| Crystal | Space group | Theory | Incompressibility [GPa] | experimental value |
|---|---|---|---|---|
| M'-YTaO4 | - | r2SCAN meta-GGA | 157 | - |
| CuC3N4H5S | P21/c, No. 14 | r2SCAN+rVV10 | 21 | - |
| ilmenite-type NiMnO3 | R-3 | r2SCAN+U | 206 | - |
| Cd3Ga2Te6 | C2, No. 5 | r2SCAN meta-GGA | 32 | - |
| NaSrVO4 | Cmcm, No. 63 | r2SCAN meta-GGA | 69 | - |
| ScAsO3 | R3m | r2SCAN meta-GGA | 93 | - |
| AuInSe2 | I-42m, No. 121 | r2SCAN meta-GGA | 23 | - |
| SiO2 | C2/m | r2SCAN meta-GGA | 38 | SiO2 (rutile-type (stishovite), P42/mnm): bulk modulus 302 GPa (ultrasonic interferometry) |
| SmVSb3 | Pbcm, No. 57 | DFT (PBEsol) | 81 | - |
| Ti2AuN | P63/mmc | r2SCAN meta-GGA | 190 | - |
| PdCrSbO6 | P42nm, No. 102 | r2SCAN+U | 223 | - |
| BaBS3 | P1, No. 1 | r2SCAN meta-GGA | 27 | - |
| HfZr3N | Pmn21, No. 31 | r2SCAN meta-GGA | 126 | - |
| B6P | R-3m | r2SCAN meta-GGA | 207 | bulk modulus 192 GPa (rhombohedral, alpha-boron related, powder, 300 K, synchrotron X-ray diffraction in diamond anvil cell) |
| Sc2TeSe2 | Fddd | r2SCAN+rVV10 | 51 | - |
| Rb2NaAu7 | Cmmm | r2SCAN meta-GGA | 58 | - |